Simulation summary

compound, space group, system, theory, remark, result, experiment
MgO, R3m, -, DFT-PBEsol, -, average volume per atom 11.9 Å³ per atom, MgO (Fm-3m): volume = 9.33 Å³/atom (diffraction)
RhPt2Zn, I-4m2, -, DFT-HSE06, -, calculated band gap 0.00 eV, -
In2CO, P-4m2, -, DFT-r2SCAN, -, lowest zone-centre optic mode frequency (negative when imaginary) 123.5 cm⁻¹; lattice contribution to the thermal conductivity normal to the c axis at room temperature 45.14 W/(m K), -
WSTe, P-3m1, +1.6% equibiaxial strain in (0001), B1WC, -, calculated minimum vertical band gap 2.025 eV, -
NiMoO3, R-3, -, DFT-HSE06, "doubtful: the run may have ended in a false, metastable or unconverged electronic or spin state", calculated band gap 0.00 eV, -
Ga2BP3, Cmc2_1, under uniaxial strain of +1.5% in the [010] direction, DFT-r2SCAN, -, static dielectric constant κ 11.1, -
Li2LaInTe4, P2/m, -, DFT-r2SCAN, -, calculated minimum vertical band gap 0.435 eV, -
SrZrAs2O8, C2/m, -, rMGGAC, doubtful, directional harmonic mean hole mass ⟨1/mh*⟩⁻¹ 4.653 m_e, -
stannite Cu2CdSiTe4, -, -, DFT-r2SCAN, -, formation energy per atom -0.23 eV per atom, -
Ag2NaInBr4, P2/m, -, DFT-PBEsol, -, average volume per atom 26.3 Å³ per atom, -
ErCoSi, P4/nmm, -, PBEsol+DMFT, -, maximum long-time d-shell magnetic moment in the paramagnetic phase 0.219 Bohr magnetons; largest instantaneous d-shell moment m_inst 1.388 Bohr magnetons; mass enhancement factor 1.190, -
BeS, P4_2/mnm, +4.5% equibiaxial strain in (001), DFT-r2SCAN, -, length of lattice vector a 6.178 Å; lattice parameter c 3.396 Å; crystallographic density Dx 2.105 g/cm³; ⟨dNN⟩ 2.110 Å; smallest first-neighbour distance of sulfur 2.110 Å; d_max from S to its first coordination shell 2.205 Å, "unstrained BeS (ZnS type, F-43m): density = 2.36 g/cm³"
NaGaGeSeS3, P1, -, DFT-PBEsol, -, static dielectric constant κ 8.5, -
β-Ga2O3, C2/m, -, r²SCAN+D3(BJ)-ATM, -, average volume per atom 10.4 Å³ per atom, "volume = 10.44 Å³/atom (273 K, diffraction)"
AlCl3, R-3, under an applied pressure of 6 GPa, HSE06+D3, -, calculated minimum vertical band gap 6.992 eV, -
Hf3TiIr4, Imm2, -, MACE-MPA-0 (machine-learned potential), -, average volume per atom 16.9 Å³ per atom, -
Ba2ZrTiN4, I-4, -, DFT (LDA), -, calculated band gap 2.02 eV, -
Zn2SnTe2Se2, P2, at 6 GPa, DFT-PBEsol, without LO-TO splitting, highest optical phonon frequency at Γ 238 cm⁻¹, -
CSi3, P-3m1, -, DFT (LDA), -, N(E) within ~0.2 eV of EF 0.208 states/eV per atom, -
TlCdSbCl6, P312, -, GW (G0W0 from PBEsol), -, calculated minimum vertical band gap 4.615 eV, -
ScZn2, P6/mmm, -, PET-MAD-S 1.6 (machine-learned potential), -, average volume per atom 17.1 Å³ per atom, -
B2NP, Pmn2_1, applied [100]–[010] shear of +1.8%, PET-MAD-S 1.6+D3(BJ) (machine-learned potential), -, strain energy 1.732 meV/atom; shearing stress (τ) 3.630 GPa, -
Ca2Mn2Rh2AsP3, C2, -, DFT-PBEsol, doubtful: it relaxed to a cell whose proportions differ from the given one's by over 8%, incompressibility 110 GPa, -
CaSnN2, I-42d, -, DFT-PBEsol, -, formation energy per atom -0.51 eV per atom, -